Task: estimate the r²SCAN+SOC result for TaAgLi₂Se₂S₂ (space group #42).
Answer: calculated electronic band gap 1.6 eV

Task: estimate the PBEsol+SOC result for ZnPdPr₂O₆ (space group #148).
Answer: calculated electronic band gap 0.0 eV

Q: What does LDA give for Tl2Ga2S3Te (space group Pm) (remark: doubtful: it relaxed to a cell whose proportions differ from the given one's by over 8%)?
A: The calculated electronic band gap is 0.0 eV.

Q: What does PBEsol give for Sc₂MgGeN₄ (space group #121) (-1.5% [100] uniaxial strain)?
A: The calculated electronic band gap is 2.7 eV.

Q: What does PBEsol give for MgSr₂H₆ (space group #164)?
A: The bulk elastic modulus is 49 GPa.

Q: What does WC give for orthorhombic SnPd (+1.6% [010] uniaxial strain)?
A: The calculated electronic band gap is 0.0 eV.
When unstrained SnPd (B31, Pnma) is measured, the band gap is 0 eV (a metal, no gap).

Q: What does PBEsol give for Ru₈V (space group #139)?
A: The density of states N(E) averaged over approximately EF ± 0.2 eV is 1.169 states/eV per atom.

Task: estimate the PBEsol result for ordered In₀.₆Al₀.₄N (space group #12).
Answer: atomic volume 11 A^3/atom

Q: What does PBEsol give for Ru2PtAl3 (space group Cmmm) (remark: doubtful: the average over energy may be far from the value at the Fermi level itself, and can even change the other way)?
A: The density of states N(E) averaged over approximately EF ± 0.2 eV is 0.283 states/eV per atom.

Task: estimate the HSE06 result for Mo2Sn3S6Se4 (space group P3m1) (remark: doubtful: the average over energy may be far from the value at the Fermi level itself, and can even change the other way).
Answer: density of states N(E) averaged over approximately EF ± 0.4 eV 0.154 states/eV per atom

Task: estimate the r²SCAN-L result for Al₆Cu₂CoIr (space group #164) (33% unlike-species pairs, P3̄m1 ordering).
Answer: density of states N(E) averaged over approximately EF ± 0.4 eV 0.280 states/eV per atom

Task: estimate the SevenNet-l3i5 (machine-learned potential) result for Zr₃Mg₂O₈ (space group #12).
Answer: lowest ω_opt(Γ) (< 0 if imaginary) 84.87 cm⁻¹

Q: What does r2SCAN give for spinel Zr₃N₄?
A: The atomic volume is 14 A^3/atom.
Experimentally, Zr3N4 (I-43d) has a volume of 10.94 Å³/atom (diffraction).

Q: What does r2SCAN give for Cd₄Sn₃SeTe₆ (space group #12)?
A: The ρ is 6.735 g cm⁻³, the mean nearest-neighbor separation is 3.012 Å, the unit-cell parameter a is 13.80 Å, the b-axis lattice constant is 6.144 Å, the unit-cell edge length c is 9.682 Å and the conventional-cell β is 97.50 deg.

Task: estimate the PBEsol result for Ni₂PtCo₃FeMn (space group #10) (biaxially strained by +3.6% in the (001) plane, cell otherwise fixed).
Answer: density of states N(E) averaged over approximately EF ± 0.2 eV 1.059 states/eV per atom, near-EF spin polarization -40.78 %, maximum spin magnetic moment on a single atom 3.184 μ_B, E_strained − E_unstrained 41.29 meV atom⁻¹ and ⟨σ∥⟩ (tension positive) 15.05 GPa

Q: What does MACE-MPA-0 (machine-learned potential) give for Mo2GaC (space group P-6m2)?
A: The atomic volume is 13 A^3/atom.